DD-RSH-CAM run on C10H16N2Se2 [P-1, triclinic], at 1 GPa finished: calculated band gap = 4.77 eV
MACE-MPA-0 (machine-learned potential) run on LuGeTeO6 [P312] finished: elastic constant C44 = 76.55 GPa, Poisson's ratio (Hill average) = 0.292, longitudinal speed of sound in a polycrystal = 5.706 km/s, transverse speed of sound in a polycrystal = 3.091 km/s, elastic Debye temperature = 442.5 K
SevenNet-l3i5+D3(BJ) (machine-learned potential) run on C3H5AuFAs [P2_1/m, monoclinic] (remark: without LO-TO splitting) finished: highest zone-center phonon = 3129 cm-1
DFT (PBEsol) run on Cs2CuSe3SnTe [Cm, monoclinic] finished: formation energy = -0.58 eV/atom
HSE06 hybrid DFT run on Na2InBiCl6 [R3] finished: electron effective mass = 1.24 m_e
HSE06 hybrid DFT run on Cl8PbSrZn2 [I-4, tetragonal] finished: onset of strong absorption (10 per μm) = 5.598 eV, reflectance at 589 nm = 9.570 %, refractive index at 589 nm = 1.896, extinction coefficient at 589 nm = 0.000, refractive index at 193 nm = 2.250, extinction coefficient at 193 nm = 1.034
DFT (PBEsol) run on Na2Se4SnZn [I-42m, tetragonal] finished: hole mass (harmonic mean over directions) = 0.588 m_e, shear modulus (Hill average) = 12.57 GPa, Young's modulus (Hill average) = 32.98 GPa, elastic constant C11 = 38.64 GPa, elastic constant C12 = 28.96 GPa
r2SCAN meta-GGA run on MgCo2BiO6 [R3], at 12 GPa finished: change in volume = -5.642 %
optB88-vdW run on As2Ba3OZn [P4/mmm, tetragonal] finished: volume = 33.0 Å³/atom
DFT (PBEsol) run on O6Ru2Sr [P6_3/mcm, hexagonal] (remark: without LO-TO splitting) finished: highest zone-center phonon = 648 cm-1 [lab value: O6Ru2Sr (layered hexagonal, Ru honeycomb, P-31m): highest zone-centre phonon = 632.5 cm⁻¹ (powder, 300 K, polarized Raman)]
HSE06@PBE run on HfSe10Sn4 [P-3m1, trigonal] finished: calculated smallest direct gap = 1.607 eV
HSE06+D3 run on Sr2TeI2 [R-3m] finished: elastic constant C33 = 14.07 GPa, elastic constant C44 = 4.07 GPa, Poisson's ratio (Hill average) = 0.266
r2SCAN meta-GGA run on CuMn2Ni2Pd [P4/mmm, tetragonal], at 4 GPa finished: volume = 12.4 Å³/atom
HSE06 hybrid DFT run on BSb [P42/mnm] finished: volume = 18.9 Å³/atom
DFT (PBEsol) run on Co2Si4TiW [P2/m, monoclinic] finished: formation energy = -0.44 eV/atom
r2SCAN+SOC run on hcp Cu finished: density of states within about 0.2 eV of the Fermi level = 0.307 states/eV per atom